According to DFT-PBEsol, rhombohedral TiTaC2 (R-3m) ((0001) biaxial strain, ε = +1%) has a cell volume per atom of 10.6 Å^3/atom.
According to r²SCAN+rVV10, trigonal PtS2 (P-3m1) (remark: doubtful: it relaxed to a cell whose proportions differ from the given one's by over 8%) has a cell volume per atom of 18.7 Å^3/atom. In the lab, it shows a volume of 18.26 Å³/atom (diffraction).
According to SevenNet-0 (machine-learned potential), trigonal Nb4CN3 (P-3m1) (+1% strain applied along the [0001] axis) has a cell volume per atom of 11.4 Å^3/atom.
According to DFT-PBE, B2 NiAl (Pm-3m) has a cell volume per atom of 12.1 Å^3/atom. In experiments on NiAl (Pm-3m), the volume is 11.96 Å³/atom (diffraction).
At the DFT-PBEsol level, monoclinic PdNiSi2 (P2_1/m) ((001) biaxial strain, ε = +0.5%) shows a cell volume per atom of 13.3 Å^3/atom.
At the MACE-MPA-0 (machine-learned potential) level, AlCo6Ge3Si3 (P-6m2) (at 3 GPa) shows a cell volume per atom of 12.2 Å^3/atom.
According to SevenNet-0 (machine-learned potential), Ba4Bi3 (I-43d) has a cell volume per atom of 44.5 Å^3/atom. In experiments on Ba4Bi3 (I-43d), the volume is 41.94 Å³/atom (diffraction).
At the DFT-PBE level, tetragonal Pb2HfSnO6 (P4/mmm) shows a cell volume per atom of 14.2 Å^3/atom.